## nickel monohydride (NiH) in Fm-3m, (001) facet, 5.6 Å thick
WC results
WF: 4.92 eV

## NbSSe in R3m, sheet, 1 layer
PBE+D3(BJ) results
remark: doubtful
WF: 5.84 eV

## TaMoTeSe3, sheet
WC results
remark: doubtful
WF: 5.55 eV

## φ-AgIn2 in I4/mcm, (101) surface, 4.5 Å film
DFT (PBEsol) results
WF: 4.13 eV

## ZrVP (100) in Pnma, 9.8 Å thick
r2SCAN meta-GGA results
WF: 4.63 eV

## TiTaGe2Si2 (110) in F222, 4.2 Å thick
r2SCAN meta-GGA results
WF: 4.49 eV

## AlCu in P-6m2, (11-20) surface, 7.0 Å film
DFT (PBE) results
WF: 4.15 eV

## W3GeSi5 (100) in Fmm2, 4.6 Å thick
r²SCAN+SOC results
WF: 4.58 eV

## TaNbN in P3m1, (11-20) surface, 6.2 Å film
DFT (PBEsol) results
WF: 3.69 eV

## Ni3Al4 (001) in C2/m, 13.5 Å thick
DFT (PBEsol) results
WF: 4.45 eV

## Nb6AsP5 (010) in Imm2, 5.0 Å thick
DFT (PBE) results
WF: 4.57 eV

## graphite (carbon) in P6_3/mmc, sheet, number of layers: 2
HSE06 hybrid DFT results
remark: doubtful
WF: 4.33 eV
expt.: C (graphene, P63/mmc): work function = 4.5 eV (monolayer, UPS)

## HfSTe in P3m1, sheet, 1 monolayer
DFT-LDA results
WF: 4.91 eV

## NbW2S6 in Cm, sheet, 2 layers
PBE+D3(BJ) results
WF: 5.78 eV

## Hf2RuNi (110) in P4/mmm, 4.5 Å thick
WC results
WF: 3.58 eV

## TiNb2CN2 in P-3m1, (10-10) surface, 5.4 Å film
DFT-LDA results
WF: 3.97 eV